How well do first-principles methods describe C3H14FGe2InN2O7 (P-1)?

Volume. Calculations give 9.19 Å³/atom with r²SCAN+rVV10. Experiment gives 9.74 Å³/atom (293 K, diffraction).